DFT results

r²SCAN run on ordered CdSnS₁.₅Se₀.₅ (R3m), in the Pb₂Sn₂S₃Se lattice (remark: without LO-TO splitting) finished: top zone-centre optical mode = 223 cm-1
rev-vdW-DF2 run on BaPdCuGa (R3m), -3% (0001) biaxial strain finished: electronic density of states near the Fermi level (within about 0.2 eV) = 0.607 states/eV per atom, mean carrier speed at the Fermi energy = 5.226 10⁵ m/s, average in-plane stress (σ_xx + σ_yy)/2 (tensile > 0) = -4.115 GPa
PET-MAD-S 1.6 (machine-learned potential) run on ZrIr₅P (P4/mmm) (remark: without LO-TO splitting) finished: top zone-centre optical mode = 322 cm-1
SG4 run on BaScAgTe₂Se (Cmcm) finished: formation enthalpy = -1.24 eV atom⁻¹
WC run on Ni₂AuSi (P4/mmm), in the Ni₂AuGa lattice (remark: doubtful) finished: electronic density of states near the Fermi level (within about 0.2 eV) = 0.792 states/eV per atom, maximum local spin moment = 0.000 Bohr magnetons
PBE0 run on KTlAg₄Nb₂S₈ (Pm) finished: calculated electronic band gap = 3.45 eV
GGA-PBEsol run on Ni2B (I4/mcm), +2.4% uniaxial strain along [001], other dimensions held finished: electronic density of states near the Fermi level (within about 0.2 eV) = 0.600 states/eV per atom, strain energy = 5.812 meV/atom, tension-positive uniaxial stress = 8.905 GPa
HSE06+D3 run on ordered AlSCl₀.₅Br₀.₅ (Cm), +2.4% (010) biaxial strain finished: calculated electronic band gap = 4.46 eV
PET-OMat-S (machine-learned potential) run on TiV2Mo (Fm-3m) finished: G_Hill = 14.44 GPa, Young's modulus (Voigt–Reuss–Hill average) = 42.07 GPa, elastic modulus C11 = 216.0 GPa, elastic modulus C12 = 136.5 GPa, elastic modulus C44 = 6.15 GPa, ν_VRH = 0.457
r²SCAN run on Mg5S3SeTe (Imm2), +4.5% shear strain between [100] and [010] finished: softest optical mode frequency at q = 0 (negative if unstable) = 50.13 cm-1, mean high-frequency relative permittivity = 4.176, n_avg (long-wavelength limit, mean over directions) = 2.043
GGA-PBEsol run on YRuZnSi₂ (I4̄m2) finished: electron-phonon resistivity at 300 K = 57.9 μΩ-cm
r2SCAN+rVV10 run on ordered CsVBr₂.₅Cl₀.₅ (Amm2) (remark: not the ground state) finished: m_e* = 1.05 m_0
MACE-MPA-0 (machine-learned potential) run on TaRhCo (P6₃/mmc), +3% (0001) biaxial strain (remark: without LO-TO splitting) finished: top zone-centre optical mode = 234 cm-1
LDA run on ordered PbSe₀.₆Te₀.₄ (Immm) (remark: doubtful: it includes the strain energy of another functional's geometry) finished: formation enthalpy = -0.41 eV atom⁻¹
BLYP+D3(BJ) run on tetradymite-type Bi₂Se₂Te, at 1.5 gigapascals finished: atomic volume = 29.6 A^3/atom; vs measured: Bi2Se2Te (R-3m) at ambient pressure: volume = 29.43 Å³/atom (diffraction)
r²SCAN run on thortveitite-type Ca₂As₂O₇ finished: calculated min. direct gap = 4.483 eV